crystal  space group  case  method  volume [Å³/atom]  lab value
SbGaSe2Te  Cm, monoclinic  ε_biax = -1% in the (100) plane  PBE+D3(BJ)  25  -
InScLa2O6  P21/c, monoclinic  -  PBEsol  13  -
Th2N2Te  I4/mmm, tetragonal  -  r²SCAN  22  volume = 21.81 Å³/atom (diffraction)
SnCe3O8  C2/m, monoclinic  -  PBEsol  13  -
HfZrO4 (HZO)  I-4m2, tetragonal  -  PBE  14  -
Ge3Si5C4  Pm, monoclinic  at 5 GPa  GFN1-xTB (tight binding)  14  -
Si3C2Ge  Cm  +1.5% biaxial strain in the (001) plane  PET-MAD-S 1.6 (machine-learned potential)  13  -
Ir6TiBaSi4  P6/mmm, hexagonal  -  PBEsol  16  -
VBiSe4  Cmcm, orthorhombic  -  PET-OMat-S (machine-learned potential)  32  -
MgCd3Zn4O8  P3m1  -  PBE  14  -
MgB2TiO6  R-3, rhombohedral  ε_biax = +1.6% in the (11-20) plane  PBE  10  -
SiO2 (silica)  Ima2, orthorhombic  ε_biax = -2.4% in the (001) plane  Tersoff (force field)  18  unstrained SiO2 (P3221): volume = 12.57 Å³/atom (diffraction)
GeSiCSn  R3m  -  LDA  17  -
MgAuAl  F-43m  -  PBE  20  -
Sr3EuSi8  R32  -  r²SCAN  23  -
Mn4Tb3Ge2Si2  Immm, orthorhombic  -  PBE  18  -